First-principles data

When hexagonal zirconium(II) oxide is calculated with r²SCAN, the lattice parameter a is 5.286 Å, the c-axis lattice parameter is 3.194 Å, the theoretical density is 6.910 g/cm3, the mean distance to the closest neighbouring atom is 2.185 Å, the d_min(Zr–first shell) is 2.145 Å and the maximum first-shell Zr–neighbour separation r_max is 2.264 Å.
We ran GGA-PBEsol on Eu2H3Cl in P-3m1, trigonal ((0001) in-plane biaxial strain of +2.4%) and found that its lattice parameter a is 4.032 Å, its c-axis lattice parameter is 6.455 Å, its theoretical density is 6.257 g/cm3, its mean distance to the closest neighbouring atom is 2.484 Å, its d_min(Cl–first shell) is 3.006 Å and its maximum first-shell Cl–neighbour separation r_max is 3.227 Å.
We ran r²SCAN on NiRuMoW in Pmm2, orthorhombic and found that its lattice parameter a is 2.755 Å, its unit-cell edge length b is 4.323 Å, its c-axis lattice parameter is 4.685 Å, its theoretical density is 13.08 g/cm3 and its mean distance to the closest neighbouring atom is 2.650 Å.
We ran GGA-PBEsol on In2Al3P5 in R3m (+2% biaxial strain in the (0001) plane) and found that its lattice parameter a is 4.061 Å, its c-axis lattice parameter is 48.31 Å, its theoretical density is 3.361 g/cm3, its mean distance to the closest neighbouring atom is 2.420 Å, its d_min(P–first shell) is 2.356 Å and its maximum first-shell P–neighbour separation r_max is 2.553 Å.
When Pb2Zn2SeTe3 in P-4m2 is calculated with r²SCAN, the lattice parameter a is 4.406 Å, the c-axis lattice parameter is 14.29 Å, the theoretical density is 6.026 g/cm3, the mean distance to the closest neighbouring atom is 2.781 Å, the d_min(Te–first shell) is 2.657 Å and the maximum first-shell Te–neighbour separation r_max is 3.104 Å.
We ran r²SCAN on MgRaAsH in P3m1, trigonal and found that its lattice parameter a is 4.558 Å, its c-axis lattice parameter is 5.335 Å, its theoretical density is 5.644 g/cm3 and its mean distance to the closest neighbouring atom is 2.291 Å.
When Cd3SnSe4 in Fmmm, orthorhombic is calculated with r²SCAN, the lattice parameter a is 8.175 Å, the unit-cell edge length b is 8.185 Å, the c-axis lattice parameter is 11.47 Å, the theoretical density is 6.681 g/cm3 and the mean distance to the closest neighbouring atom is 2.841 Å.
We ran r²SCAN on Sc4PtCu2Ga in R-3m and found that its lattice parameter a is 4.630 Å, its c-axis lattice parameter is 22.73 Å, its theoretical density is 6.752 g/cm3 and its mean distance to the closest neighbouring atom is 2.803 Å.
When unstrained CoPb2TeO6 (cubic, Fm-3m) is measured, the density is 8.994 g/cm³ (single crystal, X-ray density from cell). When unstrained CoPb2TeO6 (rhombohedral ordered double perovskite, R-3) is measured, a = 5.678 Å (295 K, hexagonal setting, X-ray powder diffraction). We ran HSE on CoPb2TeO6 in R-3, rhombohedral (+2.4% strain applied along the [0001] axis) and found that its lattice parameter a is 5.654 Å, its c-axis lattice parameter is 14.07 Å, its theoretical density is 8.912 g/cm3, its mean distance to the closest neighbouring atom is 2.074 Å, its d_min(Te–first shell) is 1.923 Å and its maximum first-shell Te–neighbour separation r_max is 1.923 Å.
When GaAl3Ir2Zr2 in Cm, monoclinic ((010) in-plane biaxial strain of +3%) is calculated with r²SCAN, the lattice parameter a is 10.01 Å, the unit-cell edge length b is 4.048 Å, the c-axis lattice parameter is 6.860 Å, the theoretical density is 8.573 g/cm3, the mean distance to the closest neighbouring atom is 2.619 Å and the d_min(Ga–first shell) is 2.581 Å.
When Ga6PdBa in P4/mmm, tetragonal ((001) in-plane biaxial strain of +1%) is calculated with r²SCAN, the lattice parameter a is 4.520 Å, the c-axis lattice parameter is 8.017 Å, the theoretical density is 6.713 g/cm3, the mean distance to the closest neighbouring atom is 2.709 Å, the d_min(Ga–first shell) is 2.572 Å and the maximum first-shell Ga–neighbour separation r_max is 2.659 Å.
We ran GGA-PBEsol on PdPtFe3Mn in Pmm2, orthorhombic (remark: doubtful) and found that its lattice parameter a is 2.612 Å, its unit-cell edge length b is 3.680 Å, its c-axis lattice parameter is 7.794 Å, its theoretical density is 11.61 g/cm3 and its mean distance to the closest neighbouring atom is 2.506 Å.